Computed values

r²SCAN predicts that the (101) surface of YNiSi [Pnma] (remark: on (101), N next to Y, H to Ni and Y) has a DFT-r2SCAN reaction barrier for NH3 dissociation from the adsorbed molecular precursor of 0.58 eV, an adsorption energy ΔE_ads of NH3 dissociated into neighboring fragments, calculated with r2SCAN of -1.52 eV and a r2SCAN transition-state energy for NH3 dissociation of -0.387 eV.

r²SCAN gives YSc3O6 [Ia-3, No. 206] a bulk modulus of 175 GPa.

r²SCAN predicts that Sc4SnTe4 [C2/m, No. 12] has a density ρ of 5.27 g/cm3, a formation energy ΔEcp relative to the most competing phases of 20 meV/atom, an atomization energy per atom of 4.42 eV per atom and an electronic density of states at the Fermi level N(EF) of 0.12 per eV per atom.

r²SCAN gives MgZnO2 [Pmc21] a bulk modulus of 137 GPa.

r²SCAN gives SrSiF6 [R-3, No. 148] a bulk modulus of 14 GPa.

r²SCAN gives CaPd2In(0001) surface [P63/mmc, No. 194] a surface energy σ of 0.92 J m-2.

DD-RSH-CAM, as a correction to r²SCAN predicts that the (110) surface of MgAl2SiN4 [I-42m] (remark: from the mean of two faces 0.8 eV apart) has an EA (DD-RSH-CAM) of 1.73 eV and a DD-RSH-CAM ionization energy (IE) of the lowest-energy facet of 7.22 eV.

r²SCAN gives CsCl-type TiRe an atomic volume of 14.9 Å3/atom. In experiments on it, the volume is 15.16 Å³/atom (diffraction).

r²SCAN gives Cu3Be [P4/mmm] an E_f of -0.05 eV per atom.

DD-RSH-CAM predicts that β-Mg2V2O7 has a calculated electronic band gap of 5.82 eV.

r²SCAN predicts that Fe2Co5Ni5 [C2/m] has an E_f of -0.04 eV per atom.

r²SCAN+rVV10 gives Zn4P6ON12 [I-43m, No. 217] an E_f of -0.74 eV per atom.

r²SCAN predicts that Sr2Au6Ga3 [R-3c] has a density ρ of 11.42 g/cm3, a formation energy ΔEcp relative to the most competing phases of -26 meV/atom, an atomization energy per atom of 3.57 eV per atom and an electronic density of states at the Fermi level N(EF) of 0.28 per eV per atom.

r²SCAN gives ScCuIn2 [I4/mmm, No. 139] a density ρ of 7.24 g/cm3, a formation energy ΔEcp relative to the most competing phases of 11 meV/atom, an atomization energy per atom of 3.55 eV per atom and an electronic density of states at the Fermi level N(EF) of 0.29 per eV per atom.

r²SCAN gives Sc2CoCuSn2 [Pmc21] a magnetic moment per atom of 0.00 μB per atom.

r²SCAN+rVV10 gives delta-SrSiO3 a bulk modulus of 76 GPa. Experiment gives SrSiO3 (Pm-3m) a bulk modulus of 211 GPa (diamond-anvil cell P-V data).

r²SCAN+rVV10, with faces that a learned potential relaxed and DFT didn't gives BaMnAsF [P4/nmm] a formation energy of a 5 nm nanoparticle from MLIP-relaxed slabs (no DFT relaxation) of -2.124 eV per atom.

r²SCANh predicts that Ag24VSb7S32 [Cm, No. 8] has a calculated electronic band gap of 1.41 eV.

r²SCAN predicts that Sc8C2N3 [C2/m] has a density ρ of 3.61 g/cm3, a formation energy ΔEcp relative to the most competing phases of 23 meV/atom, an atomization energy per atom of 6.01 eV per atom and an electronic density of states at the Fermi level N(EF) of 0.31 per eV per atom.

the study of doping limits (r²SCAN, against HSE06's band edges) gives BaAl4S7 [Pmn21, No. 31] an upper limit of the Fermi level under n-type doping, measured down from the CBM of 1.02 eV, a p-type doping limit above the VBM of 0.31 eV and a larger of the n-type and p-type doping limits of 1.02 eV.

r²SCAN predicts that hafnon (HfSiO4) (non-spin-polarized) has a density ρ of 6.97 g/cm3 and an atomization energy per atom of 7.19 eV per atom. In experiments on HfSiO4 (hafnon, I41/amd), the density is 6.97 g/cm³ (calculated from X-ray cell, synthetic).

r²SCAN+U predicts that GdCuW2O8 [P-1] has a calculated electronic band gap of 2.19 eV.

r²SCAN predicts that YTaRu2 [Fm-3m, No. 225] has a density ρ of 11.36 g/cm3, a formation energy ΔEcp relative to the most competing phases of 87 meV/atom, an atomization energy per atom of 6.54 eV per atom and an electronic density of states at the Fermi level N(EF) of 0.14 per eV per atom.

the study of adsorption in HSE06 (starting from r²SCAN's structures) predicts that delta′-NbN(10-10) surface [P63/mmc, No. 194] has a hydrogen adsorption energy calculated with the HSE06 hybrid functional of -1.04 eV, a sulfur adsorption energy calculated with the HSE06 hybrid functional of -2.95 eV and a ΔΔE_ads(H − S) from HSE06 hybrid DFT of 1.91 eV.

r²SCAN+rVV10 predicts that NaBa3SbO6 [R-3c, No. 167] has a magnetic moment per atom of 0.00 μB per atom.

r²SCAN predicts that marcasite-type CuSe2 has an elastic shear modulus of 27 GPa and a Young's modulus of 72 GPa.

r²SCAN+rVV10 predicts that RbBiTe2 [R-3m, No. 166] has a particle elongation (Gibbs–Wulff construction) of 1.11, a particle flatness (Wulff model) of 1, an average surface energy of the equilibrium crystal shape of 0.30 J m-2 and a formation energy E_f of 5 nm NPs of -0.627 eV per atom.

r²SCAN gives Li13Ni9O22(001) surface [P-1, No. 2] a surface energy σ of 1.12 J m-2.

r²SCAN, against HSE06's band edges gives interstitial Ni in Sr2GeO4 [Pna21] a donor ionization energy of 1.67 eV, an acceptor level above the VBM of 4.49 eV and a distance of the deepest charge transition level from the closer band edge of 2.27 eV.

GGA-PBEsol predicts that Nb12InSn3(110) surface [Pmmm, No. 47] has a surface energy σ of 2.23 J m-2.

r²SCAN+rVV10 gives SnGeS3 [P21/c, No. 14] an E_f of -0.45 eV per atom.

LDA predicts that the (100) surface of Mg3Rh3Ga [Cmmm] has a surface energy σ of 1.60 J m-2.